Calculated properties

LiAgGa2Te4 (I-4, No. 82) by HSE06 => calculated Eg 1.90 eV
Y2Ag2ZnHgGa4 (C222, No. 21) by HISS => calculated Eg 0.00 eV
Ge3Si7 (Imm2, No. 44), fixed Sn3Si7 cell by HSE06 => calculated Eg 1.09 eV [experiment: Si0.7Ge0.3 (alloy, amorphous): optical gap = 1.55 eV (film, hydrogenated (a-Si1-xGex:H), glow discharge)]
Mg3ZnS4 (I-42m, No. 121) by r2SCAN => calculated Eg 3.72 eV
post-perovskite CaSnO3, uniaxial [100] strain of +1% by r2SCAN0 => calculated Eg 5.38 eV [experiment: unstrained CaSnO3 (Pnma): band gap = 4.4 eV (powder, diffuse reflectance)]
1T-MoTe2 by r2SCAN+rVV10 => calculated Eg 0.00 eV [experiment: MoTe2 (2H, P63/mmc): band gap = 1.0 eV (indirect, bulk)]
HfMn3CuZn (R3m, No. 160) by HSE03+SOC => calculated Eg 0.00 eV
Ba2CrNbS4O2 (I4/mmm) by HISS (remark: not the ground state) => calculated Eg 1.54 eV
Pd3Pt3Cu2 (Immm) by HISS => calculated Eg 0.00 eV
Pt2SeS (Fmmm, No. 69) by HSE06 => calculated Eg 1.42 eV
Cu8Ga (I4/mmm, No. 139) by HSE06 => calculated Eg 0.00 eV
GeTe (Cmcm, No. 63) by vdW-DF-C09 => calculated Eg 0.00 eV [experiment: GeTe (amorphous): optical gap = 0.7 eV (amorphous)]